First-principles data

At the r2SCAN meta-GGA level, CuNiO2 (space group C2/m) shows a calculated VBM–CBM gap of 0.8 eV. Measurements on CuNiO2 (phase not stated) find a band gap of 2.4 eV (sol-gel film on p-Si). At the HSE06 hybrid DFT level, RbAuCl3 (space group C2/m) shows a calculated VBM–CBM gap of 0.9 eV. According to HSE06 hybrid DFT, β-zirconium nitride iodide has a calculated VBM–CBM gap of 1.5 eV. At the HSE06 hybrid DFT level, CdIn4Sb4Se (space group R3m) shows a calculated VBM–CBM gap of 0.3 eV. At the r2SCAN meta-GGA level, NaBrF2 (space group I-4m2) shows a calculated VBM–CBM gap of 3.0 eV. According to HSE06 hybrid DFT, NaGeCl3 (space group R-3) has a calculated VBM–CBM gap of 4.6 eV. According to r2SCAN+U, Rb2Co2O5 (space group R32) has a calculated VBM–CBM gap of 1.7 eV. At the HSE06 hybrid DFT level, LuHfNbO6 (space group P-1) shows a calculated VBM–CBM gap of 4.9 eV. At the HSE06 hybrid DFT level, NaBO2 (space group Cmc21) shows a calculated VBM–CBM gap of 6.2 eV. According to r2SCAN+rVV10, LiOH·3H2O (space group P1) has a calculated VBM–CBM gap of 5.4 eV. According to HSE06 hybrid DFT, LiMg4GaO6 (space group C2/m) has a calculated VBM–CBM gap of 6.2 eV. According to r2SCAN meta-GGA, Na2SiH6 (space group Fm-3m) has a calculated VBM–CBM gap of 2.0 eV. According to HSE06 hybrid DFT, Ag2HgSnS4 (space group I-4) has a calculated VBM–CBM gap of 1.1 eV. As measured, Ag2HgSnS4 (orthorhombic) has a band gap of 1.38 eV (298 K). According to HSE06 hybrid DFT, EuSi(PO4)2 (space group P-3) has a calculated VBM–CBM gap of 4.4 eV. According to HSE06 hybrid DFT, HfTaTeI7 (space group P-1) has a calculated VBM–CBM gap of 0.9 eV. According to HSE06 hybrid DFT, CoSe (space group F-43m) has a calculated VBM–CBM gap of 2.4 eV. According to HSE06 hybrid DFT, Li2MnTeSe (space group P42mc) has a calculated VBM–CBM gap of 2.6 eV. According to r2SCAN+rVV10, CoZnGa2 (space group P42/mnm) has a calculated VBM–CBM gap of 0.0 eV. According to r2SCAN meta-GGA, MoSI (space group P-1) has a calculated VBM–CBM gap of 0.3 eV. According to GGA-PBE, θ-Al2O3 (space group C2/m) has a calculated VBM–CBM gap of 4.5 eV. Measurements on Al2O3 (C2/m) find a band gap of 7.4 eV (θ). According to r2SCAN+rVV10, RhSBr5 (space group P-1) has a calculated VBM–CBM gap of 1.6 eV. According to DD-r2SCANH with spin-orbit coupling, KInSe2 (space group R-3m) has a calculated VBM–CBM gap of 2.5 eV. In experiments on KInSe2 (C2/c), the optical gap is 2.71 eV (at an unstated temperature, from a Tauc plot of absorption, on a film). According to G0W0 with spin-orbit coupling, RbF (rubidium fluoride) (space group Pm-3m) has a calculated VBM–CBM gap of 10.8 eV. As measured, RbF (rock salt, Fm-3m) has a band gap of 10.3 eV (mostly low-temperature values). At the GGA-PBE level, Mn2MoN3 (space group Cmcm) shows a calculated VBM–CBM gap of 0.0 eV. At the HSE06 hybrid DFT level, Ba2ZrTiO6 (space group Fm-3m) shows a calculated VBM–CBM gap of 3.9 eV. In the lab, Ba2ZrTiO6 (alloy, Pm-3m) shows a band gap of 3.3 eV (diffuse reflectance). According to r2SCAN+rVV10, CuN3 (copper(I) azide) (space group Cmcm) has a calculated VBM–CBM gap of 0.7 eV. Measurements on CuN3 (I41/a) find a band gap of 4.17 eV. At the GGA-PBE level, HfTaSi (space group Pnma) shows a calculated VBM–CBM gap of 0.0 eV. According to HSE06 hybrid DFT, KLuBeF6 (space group P21/m) has a calculated VBM–CBM gap of 9.6 eV. At the HSE06 hybrid DFT level, NaSrAs (space group F-43m) shows a calculated VBM–CBM gap of 2.0 eV. At the HSE06 hybrid DFT level, Ba2ZnPuO6 (space group Fm-3m) shows a calculated VBM–CBM gap of 3.5 eV. According to HSE06 hybrid DFT, NaScF4 (sodium scandium tetrafluoride) (space group I41/amd) has a calculated VBM–CBM gap of 8.0 eV. At the G0W0 with spin-orbit coupling level, epsilon-zinc hydroxide shows a calculated VBM–CBM gap of 6.2 eV.